- KNaPb2Br6 in R3, +2.4% uniaxial strain along [1-100]: r2SCAN+rVV10 theoretical smallest direct gap 3.232 eV
- Li2ScTlS2Se2 in P1: evGW0@r2SCAN theoretical smallest direct gap 3.523 eV
- Cd₃ZnTe₄ in Amm2, no. 38, ε_[100] = +3%, uniaxial: PBE0-1/3 theoretical smallest direct gap 2.684 eV, energy relative to the unstrained cell 4.199 meV/atom, uniaxial stress, positive in tension 1.337 GPa
- ZnAlPSe in R3m, no. 160, (0001)-plane biaxial strain: +0.8%: DFT-HSE06 theoretical smallest direct gap 3.072 eV
- AlInWO₆ in P312, no. 149: DFT-HSE06 theoretical smallest direct gap 3.943 eV
- Mg2ZnCdTi2O8 in Imm2: PBE0 theoretical smallest direct gap 4.711 eV, shear modulus (Hill average) 64.65 GPa, Young's modulus (Hill average) 171.1 GPa, Poisson's ratio (Hill average) 0.323, longitudinal speed of sound in a polycrystal 7.209 km/s, transverse speed of sound in a polycrystal 3.687 km/s
- stannite Cu₂ZnSnS₄: r2SCAN+D3(BJ) theoretical smallest direct gap 0.333 eV
- Ge2TiF8 in C2/m: DFT-HSE06 theoretical smallest direct gap 3.838 eV
- SrNbNO2 in I4cm: DFT (LDA) theoretical smallest direct gap 1.429 eV [measured: SrNbNO2 (perovskite, I4/mcm): band gap 1.8 eV (powder, UV-vis diffuse reflectance spectroscopy)]
- SnSiGe₂ in P4̄m2, no. 115, (001)-plane biaxial strain: -0.75%: DFT-r2SCAN theoretical smallest direct gap 0.395 eV
- BaSi₆N₈O in Imm2, no. 44: DFT-HSE06 theoretical smallest direct gap 5.650 eV
- GaAl5PAs5 in P3m1, -1.2% biaxial strain in the (0001) plane: vdW-DF2 theoretical smallest direct gap 1.529 eV